Within PBE0, NaInTe2 (space group I4/mcm) (at 1 GPa) is found to have a calculated minimum vertical band gap of 2.135 eV. Within RPBE, a sheet of PbSnS2 (-0.75% biaxial strain in its plane) is found to have a calculated minimum vertical band gap of 1.541 eV. Within r²SCAN, fluorite MgF2 (space group Fm-3m, #225) is found to have a calculated minimum vertical band gap of 7.744 eV. In experiments on MgF2 (P42/mnm), the band gap is 12.2 eV. ordered Cd0.75Zn0.25Se (space group P3m1, #156) (+1.5% shear strain between [11-20] and [1-100]) was studied in GGA-PBE, where its calculated minimum vertical band gap equals 0.524 eV. Within GGA-PBEsol, 27R-SiC (space group R3m, #160) (+1% biaxial strain in the (0001) plane) is found to have a calculated minimum vertical band gap of 3.057 eV. When unstrained SiC (3C, F-43m) is measured, the smallest direct gap is 6.0 eV (298 K). Within HSE06@PBE, Mo1 O9 W2 (space group Cmmm, #65) is found to have a calculated minimum vertical band gap of 2.624 eV. B1 RbI (at 1 GPa) was studied in r²SCAN, where its calculated minimum vertical band gap equals 4.619 eV. As measured, RbI (rocksalt, Fm-3m) at ambient pressure has a band gap of 6.1 eV. ordered Mg0.2Hg0.2Zn0.6S (space group R3m, #160) was studied in GGA-PBEsol, where its calculated minimum vertical band gap equals 0.919 eV.